Calculated properties

LDA predicts that CdMn5Se6 (cadmium manganese selenide) (C2/m) (remark: not the ground state) has a net magnetic moment of 1.81 μB per atom.
GFN1-xTB (tight binding) gives a nanosheet of W2MoS4Se2 (biaxially strained in plane by +3%) an energy relative to the unstrained cell of 19.88 meV/atom and a mean in-plane stress, positive in tension of 3.283 N/m.
HSE06 predicts that ScGaN2 (scandium gallium nitride) (P4/mmm) has a computed smallest direct gap of 1.163 eV.
PBE predicts that TiSiC2 (P3m1) ((0001) in-plane biaxial strain of +1%) (remark: doubtful) has a static dielectric constant of 23.1.
PBEsol gives Na2Ag3Cl5 (C2/m) (-2% biaxial strain in the (100) plane) a longest distance from Na to its first shell of neighbours of 2.810 Å and a strain normal to the (100) plane of 2.559 %.
PBE gives TiAl (P-6m2) (+1.6% biaxial strain in the (11-20) plane) a strain normal to the (11-20) plane of -1.944 %.
PBE predicts that FeCo9 (Amm2) (at 6 GPa) has a density of states within about 0.2 eV of the Fermi level of 0.910 states/eV per atom, a spin polarisation near the Fermi level of -62.45 % and a largest spin moment on one atom of 2.449 μB.
LDA gives Mg3PAs (Pmm2) a bulk modulus of 53 GPa.
r²SCAN+rVV10 predicts that Ti3Ta3Ru4Cu2 (P-3m1) (-2.4% biaxial strain in the (0001) plane) (remark: doubtful: the average over energy may be far from the value at the Fermi level itself, and can even change the other way) has a density of states within about 0.4 eV of the Fermi level of 0.492 states/eV per atom.
PET-MAD-S 1.6 (machine-learned potential) predicts that TaNb6C7 (tantalum niobium carbide) (R-3m) has a volume of 11.3 Å³ per atom.
PBE predicts that a nanosheet of tin diselenide (SnSe2) (remark: without LO-TO splitting) has a highest zone-center phonon frequency of 230 cm⁻¹.
PBE predicts that MgPbSSe (R3m) (remark: doubtful) has a mean electronic relative permittivity of 9.732 and a long-wavelength refractive index (mean over directions) of 3.120.
Experimentally, unstrained GaS (β, P63/mmc) has a highest zone-centre phonon of 360.7 cm⁻¹ (293 K, A1g, Raman-active modes, Raman scattering). PBE+D3(BJ) predicts that beta-gallium(II) sulfide (P63/mmc) ((0001) in-plane biaxial strain of -1.5%) (remark: without LO-TO splitting) has a highest zone-center phonon frequency of 367 cm⁻¹.
MEAM (force field) predicts that the Co-Ni-Al compound CoNiAl2 (Cmmm) (remark: doubtful: it relaxed to a cell whose proportions differ from the given one's by over 8%; without LO-TO splitting) has a highest zone-center phonon frequency of 470 cm⁻¹.
revPBE gives Sr2CaTi2O7 (strontium calcium titanium oxide) (I4mm) ((100) in-plane biaxial strain of +2.25%) a hole mass (harmonic mean over directions) of 1.504 m_e.
In experiments on unstrained SiC (P63mc), the volume is 10.34 Å³/atom (diffraction). EDIP (force field) predicts that 2H-silicon carbide (P63mc) ((0001) in-plane biaxial strain of +1%) has a volume of 10.5 Å³ per atom.
Measurements on AgF (Fm-3m) find a zone-centre TO phonon of 5.1 THz (NaCl structure). PBEsol gives rock-salt AgF (Fm-3m) (remark: without LO-TO splitting) a highest zone-center phonon frequency of 193 cm⁻¹.
RPBE gives Hf2ZrTiSi4 (hafnium zirconium titanium silicide) (Pm) ((010) in-plane biaxial strain of -1.6%) a density of states within about 0.2 eV of the Fermi level of 0.241 states/eV per atom.
PBEsol predicts that TiVO4 (titanium vanadium oxide) (P-421m) (+2% [110] uniaxial strain) has a computed band gap of 0.00 eV.
r2SCAN predicts that Cu2PdSn (Fm-3m) (remark: doubtful) has a formation energy of -0.12 eV per atom.
PBE predicts that CrNbN2 (chromium niobium nitride) (P4/mmm) (-0.8% [001] uniaxial strain) has a computed band gap of 0.00 eV.
WC gives Sc3NiSi3 (scandium nickel silicide) (C2/m) ((001) in-plane biaxial strain of -4.5%) a density of states within about 0.4 eV of the Fermi level of 0.600 states/eV per atom.
WC gives GaB3N2As2 (Amm2) (in the GaB3N2P2 lattice) a density of states within about 0.2 eV of the Fermi level of 0.077 states/eV per atom.
HSE03 predicts that a nanosheet of Ga2Te2ClI (remark: doubtful) has an electron affinity of 4.10 eV.